Computed values

Formula  Space group  Case  Theory  Remark  Result  measured
ordered InSe<sub>0.5</sub>S<sub>0.5</sub>  -  2D sheet, strained +2.4% along both in-plane axes  r2SCAN  doubtful  electron affinity 4.7 eV  -
Sb2Te2S  R3m  -  rev-vdW-DF2  without LO-TO splitting  top optical phonon 197 cm⁻¹  -
TlMgH<sub>3</sub>  No. 221  ε<sub>biax</sub> = +2% in the (110) plane  PBE  -  static permittivity 139  -
ZrTiN2  R-3m  -0.8% biaxial strain in the (0001) plane  PET-MAD-S 1.6 (machine-learned potential)  -  energy relative to the unstrained cell 1.621 meV/atom; mean in-plane stress, positive in tension -3.067 GPa  -
NaZn2Mg2  I4/mmm  -  PET-OMat-S (machine-learned potential)  doubtful: it relaxed to a cell whose proportions differ from the given one's by over 8%  lowest optical phonon at the zone centre (negative if imaginary) 88.70 cm⁻¹  -
Ni<sub>9</sub>PdFeMn  No. 38  -  PET-OMat-S (machine-learned potential)  without LO-TO splitting  top optical phonon 278 cm⁻¹  -
ZrHfSi<sub>2</sub>O<sub>8</sub>  No. 12  -  PBE+D3(BJ)  -  energy of formation -2.9 eV per atom  -
Cu2Te  Fm-3m  -  LDA  doubtful  density of states within about 0.2 eV of the Fermi level 0.039 states/eV per atom  -
Ga<sub>2</sub>Al<sub>2</sub>SiO<sub>8</sub>  No. 12  -  MACE-MPA-0 (machine-learned potential)  -  volume 10 Å³ per atom  -
Co<sub>5</sub>Rh<sub>2</sub>Ru<sub>2</sub>Ta<sub>3</sub>  No. 25  ε<sub>biax</sub> = -3% in the (001) plane  MACE-MPA-0 (machine-learned potential)  -  volume 13 Å³ per atom  -
SiO2  P6222  +2% biaxial strain in the (0001) plane, other dimensions held  PBE  -  mean distance to the nearest neighbour 1.638 Å; shortest distance from O to its first shell of neighbours 1.638 Å; longest distance from O to its first shell of neighbours 1.638 Å  -
PdNi<sub>3</sub>  No. 225  at p = 7.5 GPa  LDA  -  net moment 0.4 μB per atom  Ni0.75Pd0.25 (alloy, Fm-3m) at ambient pressure: saturation moment per atom 0.59 μB
zinc-blende InP  No. 216  -  PBEsol  -  mean electron mass 0.04 electron masses  electron mass 0.078 m_e (298 K)
CsCl-type SiRu  Pm-3m  +1.6% biaxial strain in the (001) plane  PBEsol  -  volume 13 Å³ per atom  -
SnGe<sub>4</sub>SiN<sub>8</sub>  No. 160  -  GLLB-SC  -  calculated band gap 3.2 eV  -
LaYAl2O6  R32  -  MACE-MPA-0+D3(BJ) (machine-learned potential)  -  volume 11 Å³ per atom  -
cuprite (Cu<sub>2</sub>O)  -  strained +2.25% in shear between [001] and [110]  PBEsol  -  energy relative to the unstrained cell 0.085 meV/atom  -
CoPtNi3Al3  Pm  -  SevenNet-0 (machine-learned potential)  -  lowest optical phonon at the zone centre (negative if imaginary) 72.33 cm⁻¹  -
Sb<sub>2</sub>Ge<sub>3</sub>O<sub>9</sub>  -  2D sheet, uniaxial strain of +1.5% in the sheet plane, transverse to the shortest primitive vector  PBEsol  -  ionization potential 6.4 eV  -
WHfO<sub>5</sub>  No. 31  -  r2SCAN  -  longest distance from Hf to its first shell of neighbours 2.106 Å  -
thortveitite-type Mg<sub>2</sub>As<sub>2</sub>O<sub>7</sub>  -  -0.8% uniaxial strain parallel to [100]  HSE06@PBE  -  calculated band gap 5.2 eV  -
Mn<sub>5</sub>In<sub>2</sub>C<sub>3</sub>  No. 166  -  PBE  -  volume 12 Å³ per atom  -
RuB<sub>4</sub>  No. 58  -  MACE-MPA-0 (machine-learned potential)  -  volume 8 Å³ per atom  -
Ag3Au3Sn2  R3m  -  LAK  doubtful: it includes the strain energy of another functional's geometry  energy of formation 0.0 eV per atom  -
Bi<sub>2</sub>Cu<sub>3</sub>Au<sub>3</sub>  No. 38  -  r2SCAN  -  density of states within about 0.2 eV of the Fermi level 0.351 states/eV per atom  -
ordered Sn<sub>0.375</sub>Si<sub>0.125</sub>Ge<sub>0.5</sub>  No. 156  ε<sub>biax</sub> = +1% in the (0001) plane  GFN1-xTB (tight binding)  -  volume 27 Å³ per atom  -
ordered Cd<sub>0.5</sub>Zn<sub>0.5</sub>Se  No. 156  -  PBE  -  volume 27 Å³ per atom  -
NbP  P-6m2  -  PET-MAD-S 1.6 (machine-learned potential)  -  lowest optical phonon at the zone centre (negative if imaginary) 346.0 cm⁻¹  -
Zn<sub>2</sub>CdMgS<sub>4</sub>  No. 156  ε<sub>biax</sub> = +1% in the (0001) plane  HSE06@PBE  -  calculated smallest direct gap 2.901 eV  -
VHf2NbO8  Cmm2  -  PET-OMat-S (machine-learned potential)  -  bulk modulus 201 GPa  -
LuTaO4  P-4m2  at 20 GPa  PBE  -  lowest optical phonon at the zone centre (negative if imaginary) -97.65 cm⁻¹; mean electronic relative permittivity 5.987; long-wavelength refractive index (mean over directions) 2.447; birefringence (extraordinary less ordinary index) -0.220  LuTaO4 (M'-type fergusonite, P2/a, P2/c) at ambient pressure: electronic permittivity 4.18 (ceramic, 300 K, infrared reflectivity fit)
vacancy-ordered double perovskite PtCs<sub>2</sub>I<sub>6</sub>  -  -  PET-OMat-S (machine-learned potential)  -  energy of formation -1.0 eV per atom  -